Crystal  Space group  System  Theory  Remark  V/N [Å³ per atom]  experiment
RuO2  P42/mnm  -  vdW-DF2  -  11.4  volume 10.46 Å³/atom (diffraction)
tetragonal KFeZr<sub>2</sub>O<sub>6</sub>  P4/mmm  -  GGA-PBEsol  -  13.4  -
rhombohedral MgCdS<sub>2</sub>  R-3m  ε_[11-20] = -1.6%, uniaxial  PBE+D4  -  18.6  -
trigonal MgZnO<sub>2</sub>  P3m1  -  MACE-MPA-0+D3(BJ) (machine-learned potential)  -  12.0  -
trigonal Zn<sub>4</sub>SSe<sub>2</sub>Te  P3m1  +1.6% biaxial strain parallel to (0001)  Stillinger-Weber (force field)  -  24.1  -
cubic MgCu<sub>2</sub>  Fd-3m  -1.5% biaxial strain parallel to (111)  PET-OMAD-S (machine-learned potential)  -  13.6  unstrained MgCu2 (Fd-3m): volume 14.42 Å³/atom (diffraction)
hexagonal TiSiC<sub>2</sub>  P-6m2  -  rev-vdW-DF2  -  11.4  -
monoclinic Tl<sub>2</sub>AuCuO<sub>2</sub>  C2/m  -  PBE+U+D4  doubtful: it relaxed to a cell whose proportions differ from the given one's by over 8%  21.4  -
In4Al2P3Sb3  P3m1  -  GGA-PBE  -  29.4  -
CoNiCu  C2  -3% biaxial strain in the (010) plane  EAM (force field)  -  10.9  -
Rb2HfI6  Fm-3m  -  GGA-PBE  -  45.9  -
Cu2O  Pn-3m  -1.2% biaxial strain in the (001) plane  LDA  -  12.2  unstrained Cu2O (Pn-3m): volume 12.96 Å³/atom (diffraction)
Sn2SSe  R-3m  -  MACE-MPA-0 (machine-learned potential)  -  26.4  -
tetragonal SnGeSi<sub>6</sub>  P-42m  under 0.5 GPa pressure  GGA-PBE  -  22.4  -
tetragonal Pt<sub>2</sub>CuAl  P4/mmm  -  LDA  -  13.3  -
monoclinic Pd<sub>2</sub>Au<sub>3</sub>Cu<sub>2</sub>Si<sub>3</sub>  P2/m  ε_[010] = +1.6%, uniaxial  MACE-MPA-0 (machine-learned potential)  -  15.8  -
La2ZnSnO6  Fm-3m  -  GGA-PBEsol  -  12.8  -
In2ScAlN4  Cm  -1% uniaxial strain along [100]  AM05  -  13.8  -
cubic In<sub>2</sub>O  Pn-3m  -  MACE-MPA-0 (machine-learned potential)  -  22.2  -
SiGe5  P21  -  LDA  -  19.4  -
HfTiS4  P-3m1  -1% biaxial strain in the (0001) plane  PBE+D3(BJ)  -  19.6  -
WMoN2  P3m1  -1% biaxial strain in the (10-10) plane  PET-MAD-S 1.6 (machine-learned potential)  -  11.7  -
tetragonal BaLaScO<sub>4</sub>  I4mm  -  GGA-PBEsol  -  15.0  -
monoclinic W<sub>2</sub>Mo<sub>2</sub>S<sub>5</sub>Se<sub>3</sub>  Pm  -  PBE+D3(BJ)  -  18.4  -